{"formula": "Cu₂PbNP", "sg": "No. 123", "case": "at 2 GPa", "xc": "DFT-PBE", "electronic DOS in a window of about ±0.2 eV centered on the Fermi energy [states/eV per atom]": 0.617}
{"formula": "Ga₅AlAs₆", "sg": "No. 156", "xc": "GFN1-xTB (tight binding)", "K_0 [GPa]": 47}
{"formula": "baddeleyite-type HfO₂", "xc": "PET-OMat-S+D3(BJ) (machine-learned potential)", "relative energy (fluorite-type polymorph taken as zero) [meV atom⁻¹]": -71.89}
{"formula": "IrNiGe", "sg": "P63/mmc", "xc": "DFT-PBEsol", "formation energy [eV per atom]": -0.2}
{"formula": "Ni₂AgSn", "sg": "No. 225", "xc": "DFT-PBE", "K_0 [GPa]": 134}
{"formula": "Mo₂CoNiSi₂", "sg": "No. 166", "case": "-1.5% uniaxial strain along [11-20]", "xc": "DFT-PBEsol", "unit cell dimension c [Å]": 18.84, "D_calc [g/cm³]": 7.123, "mean distance to the closest neighbouring atom [Å]": 2.381, "shortest Ni nearest-neighbour distance [Å]": 2.375, "maximum first-shell Ni–neighbour separation r_max [Å]": 2.417, "average transverse strain [%]": 0.625}
{"formula": "BaZrO2Cl2", "sg": "P4mm", "xc": "DFT-PBE", "directionally averaged hole effective mass (harmonic mean) [m_0]": 1.508}
{"formula": "WFe₂", "sg": "No. 194", "xc": "RPBE", "remark": "doubtful", "magnetic moment per atom [μB per atom]": 0.4}
{"formula": "ordered Ge₀.₅Sn₀.₅TiO₃", "sg": "No. 225", "xc": "RPBE", "calculated E_g (direct) [eV]": 1.364}
{"formula": "In3AlN4", "sg": "Pc", "case": "+2% biaxial strain in the (001) plane", "xc": "DFT-r2SCAN", "maximum first-shell In–neighbour separation r_max [Å]": 2.246, "lattice strain perpendicular to the (001) planes [%]": -1.596}
{"formula": "InAl₂Sb₃", "sg": "No. 156", "xc": "DFT-r2SCAN", "remark": "doubtful", "conduction-band effective mass [m_0]": 0.08}
{"formula": "AlN", "case": "+1.5% shear strain between [0001] and [1-100]", "xc": "DFT-PBEsol", "static dielectric constant": 9, "measured": "unstrained AlN (P63mc): static permittivity 8.9"}
{"formula": "SnSi7C8", "sg": "P3m1", "case": "+3% shear strain between [0001] and [1-100]", "xc": "HSE06@PBE", "calculated band gap E_g [eV]": 1.7}
{"formula": "Ag5CuSn2", "sg": "Pm", "xc": "PBE+D3(BJ)", "remark": "doubtful: it includes the strain energy of another functional's geometry", "formation energy [eV per atom]": 0.0}
{"formula": "ZrSiC₂", "sg": "No. 160", "case": "+3.6% biaxial strain in the (0001) plane", "xc": "HSE06@PBE", "calculated band gap E_g [eV]": 2.0}
{"formula": "ordered Hg₀.₅Zn₀.₅S", "sg": "No. 160", "case": "+1% biaxial strain in the (0001) plane", "xc": "DFT-PBE", "remark": "without LO-TO splitting", "maximum zone-center phonon frequency (no LO-TO splitting) [cm-1]": 303}
{"formula": "Ba₂SrZr₃O₉", "sg": "No. 123", "xc": "MACE-MPA-0 (machine-learned potential)", "elastic stiffness constant C44 [GPa]": 73.39, "Voigt-Reuss-Hill Poisson ratio ν_VRH": 0.263, "isotropic aggregate V_P [km s⁻¹]": 6.841, "transverse wave speed c_T in a polycrystalline solid [km s⁻¹]": 3.881, "Debye temperature from elastic constants [K]": 518.5}
{"formula": "ordered Sn₀.₅Ge₀.₅Se₂", "sg": "No. 14", "case": "+1.6% uniaxial strain along [010]", "xc": "DFT-PBEsol", "maximum first-shell Ge–neighbour separation r_max [Å]": 2.798, "average transverse strain [%]": -0.473}
{"formula": "CuSi₄", "sg": "No. 68", "xc": "DFT-PBEsol", "electronic DOS in a window of about ±0.4 eV centered on the Fermi energy [states/eV per atom]": 0.321}
{"formula": "ordered Hf₀.₂₅Ti₀.₇₅O₂", "sg": "No. 65", "case": "+1.5% biaxial strain in the (010) plane", "xc": "PET-OMat-S (machine-learned potential)", "strain-induced change in total energy [meV atom⁻¹]": 8.764, "direction-averaged in-plane stress σ_ip (positive for tension) [GPa]": 8.088}
{"formula": "In₂Al₂N₃Sb", "sg": "No. 156", "case": "at 1 GPa", "xc": "DFT (LDA)", "electronic DOS in a window of about ±0.2 eV centered on the Fermi energy [states/eV per atom]": 0.152}
{"formula": "ordered Sn₀.₇₅Ge₀.₂₅O", "sg": "No. 12", "case": "at 4.5 GPa", "xc": "GLLB-SC", "remark": "doubtful", "directionally averaged hole effective mass (harmonic mean) [m_0]": 1.328}
{"formula": "L11 PtPd", "sg": "No. 166", "case": "-2% biaxial strain in the (0001) plane", "xc": "DFT-PBEsol", "electronic DOS in a window of about ±0.2 eV centered on the Fermi energy [states/eV per atom]": 1.750, "average Fermi velocity [10⁵ m/s]": 3.605, "strain-induced change in total energy [meV atom⁻¹]": 14.62, "direction-averaged in-plane stress σ_ip (positive for tension) [GPa]": -8.482}
{"formula": "CdCoO₂", "sg": "No. 166", "case": "+3.6% biaxial strain in the (0001) plane, other dimensions held", "xc": "DFT-PBEsol", "calculated band gap E_g [eV]": 0.0}
{"formula": "Ca2CuFe2O5", "sg": "Cmmm", "xc": "PBE+U", "lattice parameter a [Å]": 3.996, "lattice parameter b [Å]": 19.61, "unit cell dimension c [Å]": 3.243}
{"formula": "TiRuSi", "sg": "No. 62", "xc": "DFT-PBE", "volume [Å3/atom]": 15, "measured": "TiRuSi (Ima2): volume 14.16 Å³/atom (diffraction)"}
{"formula": "MgPb₂S₃", "sg": "No. 31", "xc": "DFT-PBE", "remark": "doubtful: it includes the strain energy of another functional's geometry", "formation energy [eV per atom]": -0.8}
{"formula": "tetragonal BaTiO₃", "case": "-0.8% biaxial strain in the (110) plane", "xc": "DFT-r2SCAN", "remark": "doubtful", "unit cell dimension c [Å]": 4.050, "shortest O nearest-neighbour distance [Å]": 1.856, "maximum first-shell O–neighbour separation r_max [Å]": 2.194, "measured": "unstrained BaTiO3 (tetragonal perovskite, P4mm): a = 3.996, c = 4.03 Å (polycrystal, XRD)"}
{"formula": "ordered Ge₁.₅Si₁.₅N₄", "sg": "No. 5", "case": "+2.4% biaxial strain in the (010) plane", "xc": "DFT-PBE", "volume [Å3/atom]": 11}
{"formula": "CrSi2-type TaGe₂", "case": "+1% uniaxial strain along [0001], other dimensions held", "xc": "DFT-r2SCAN", "mean distance to the closest neighbouring atom [Å]": 2.679, "shortest Ge nearest-neighbour distance [Å]": 2.672, "maximum first-shell Ge–neighbour separation r_max [Å]": 2.896}
{"formula": "Fe₂Si", "sg": "No. 194", "case": "at 6 GPa", "xc": "optB88-vdW", "magnetic moment per atom [μB per atom]": 1.0}
{"formula": "ScInN2", "sg": "Cm", "xc": "DFT-PBEsol", "remark": "doubtful: it includes the strain energy of another functional's geometry", "formation energy [eV per atom]": -0.9}